KMnCr₂S₅ (C2/m) by r2SCAN => enthalpy of formation -1.09 eV atom⁻¹
Tl₄HgTe₃ (I4/mcm) by r2SCAN+rVV10 => enthalpy of formation -0.27 eV atom⁻¹
Mg₂SiO₄ (Cmc2₁) by r2SCAN0 => enthalpy of formation -2.93 eV atom⁻¹; vs experimental value: Mg2SiO4 (Pnma): formation enthalpy -512.6 kcal/mol (298 K)
Ti₃V₂Zn₄B₁₀ (R3m) by PBE => enthalpy of formation -0.65 eV atom⁻¹
defect chalcopyrite ZnGa₂Te₄ by r2SCAN => enthalpy of formation -0.47 eV atom⁻¹
CsLu₃O₅ (P6̄m2) by r2SCAN+rVV10 => enthalpy of formation -3.40 eV atom⁻¹
Ba₂IrH₅ (Cc) by r2SCAN => enthalpy of formation -0.67 eV atom⁻¹
Cs₂MnCl₄ (I4/mmm) by r2SCAN+U+rVV10 => enthalpy of formation -2.07 eV atom⁻¹; vs experimental value: Cs2MnCl4 (phase not stated): formation enthalpy -333.8 kcal/mol, or -2.068 eV/atom (298 K, solution calorimetry)
MnTiO₄ (P2/c) by r2SCAN+U => enthalpy of formation -2.54 eV atom⁻¹
LuAuSe₂ (Pnnm) by r2SCAN+rVV10 => enthalpy of formation -1.24 eV atom⁻¹
Lu₂CoGaO₆ (P31m) by r2SCAN+U => enthalpy of formation -2.79 eV atom⁻¹
EuAuP (P6₃/mmc) by r2SCAN => enthalpy of formation -1.07 eV atom⁻¹
YPtSi (P-6m2) by r2SCAN => enthalpy of formation -1.25 eV atom⁻¹
layered perovskite Sr₂TiO₄ by PBE => enthalpy of formation -3.05 eV atom⁻¹; vs experimental value: formation enthalpy -2288 kJ/mol (298 K, Kubaschewski's thermochemical tables)
RbVCl₃ (P6₃/mmc) by r2SCAN+U+rVV10 => enthalpy of formation -1.93 eV atom⁻¹
CeIr2Ge2 (P4/nmm) by LDA => enthalpy of formation -0.76 eV atom⁻¹
Cs₂CdHf₂O₆ (I4/mmm) by HSE06 => enthalpy of formation -2.48 eV atom⁻¹
Ti3Ir (Cccm), no spin by PBE => enthalpy of formation -0.57 eV atom⁻¹
Ca₃SiO (I4/mmm), spin-restricted by r2SCAN => enthalpy of formation -1.64 eV atom⁻¹
RbCaF3 (Pm-3m) by r2SCAN => enthalpy of formation -3.72 eV atom⁻¹
CuSO4 (Cmcm) by r2SCAN+rVV10 => enthalpy of formation -1.25 eV atom⁻¹; vs experimental value: CuSO4 (orthorhombic, Pnma): formation enthalpy -771.4 kJ/mol
Sr₃N₂(CN₂)₂ (P1̄) by r2SCANh => enthalpy of formation -0.84 eV atom⁻¹
KRuF6 (R-3m) by r2SCAN => enthalpy of formation -2.38 eV atom⁻¹
Cs2RbRhF6 (Fm-3m) by r2SCAN => enthalpy of formation -2.64 eV atom⁻¹